At the r2SCAN+rVV10 level, Mo2SSe2Te in No. 156 (on the lattice of Sn2SSe2Te) shows a computed VBM–CBM gap of 0.0 eV.
At the HSE06 hybrid DFT level, MgCd5S4Te2 in No. 156 shows a computed VBM–CBM gap of 0.8 eV.
According to B1WC, ordered Ba0.2Sr0.8Te in No. 12 has a computed VBM–CBM gap of 2.3 eV.
At the r2SCANh level, ordered Ge0.75Si0.25O2 in No. 65 shows a computed VBM–CBM gap of 4.1 eV.
According to DFT (PBEsol), MnC4 in No. 58 (on the lattice of MnB4) has a computed VBM–CBM gap of 0.0 eV.
According to PBEsol+DMFT, Ti2Cu in I4/mmm has a computed VBM–CBM gap of 0.0 eV.
According to HSEsol, Rh5Zr in No. 10 has a computed VBM–CBM gap of 0.0 eV.
As measured, MgGeN2 (Pna21) has a band gap of 4.28 eV (film, optical transmittance). At the HSE06@PBE level, MgGeN2 in No. 122 shows a computed VBM–CBM gap of 3.9 eV.
At the HSE06 hybrid DFT level, anti-ThCr2Si2-type BiGd2O2 (+1% biaxial strain in the (001) plane) shows a computed VBM–CBM gap of 0.0 eV.
At the HSEsol level, Ca2AuO2Cl in R-3m shows a computed VBM–CBM gap of 4.0 eV.
At the DFT (PBEsol) level, ordered Zr0.25Ti0.75Cu in No. 99 (on the lattice of ZrTi3Au4) shows a computed VBM–CBM gap of 0.0 eV.
According to HSE06 hybrid DFT, Sc2NbZn in P4/mmm (-3.6% biaxial strain in the (100) plane, other dimensions held) has a computed VBM–CBM gap of 0.0 eV.
At the HSEsol level, ordered Hf0.75Zr0.25O2 in No. 12 shows a computed VBM–CBM gap of 5.3 eV.
As measured, unstrained BeS (F-43m) has a band gap of 5.5 eV. According to HSE06 hybrid DFT, wurtzite BeS in P63mc (+1.5% biaxial strain in the (11-20) plane, other dimensions held) has a computed VBM–CBM gap of 4.7 eV.
At the HISS level, PbZnSe2 in Pmn21 shows a computed VBM–CBM gap of 2.0 eV.
At the r2SCAN meta-GGA level, ZnGeO3 in Amm2 (+2.4% uniaxial strain along [010], other dimensions held) shows a computed VBM–CBM gap of 2.0 eV.
At the evGW0@r2SCAN level, MgHg2ZnTe4 in P3m1 shows a computed VBM–CBM gap of 0.9 eV.
According to DFT-LDA, SnPtS2Se2 in P-3m1 (-2% biaxial strain in the (0001) plane) has a computed VBM–CBM gap of 0.2 eV.
At the DD-RSH-CAM level, In2Al2NP3 in C2 shows a computed VBM–CBM gap of 1.3 eV.
According to DFT-LDA, AlZn2AgSO3 in No. 8 has a computed VBM–CBM gap of 0.4 eV.
At the HSE06 hybrid DFT level, GaAgCsFrCl6 in No. 216 shows a computed VBM–CBM gap of 2.4 eV.
At the HSE06 hybrid DFT level, HgBe3Te4 in No. 215 (-1.5% biaxial strain in the (110) plane) shows a computed VBM–CBM gap of 1.7 eV.
At the r2SCAN meta-GGA level, AlWV in No. 107 shows a computed VBM–CBM gap of 0.0 eV.
According to optB88-vdW, fluorite-type PtSn2 in Fm-3m (+2% biaxial strain in the (111) plane, other dimensions held) has a computed VBM–CBM gap of 0.0 eV.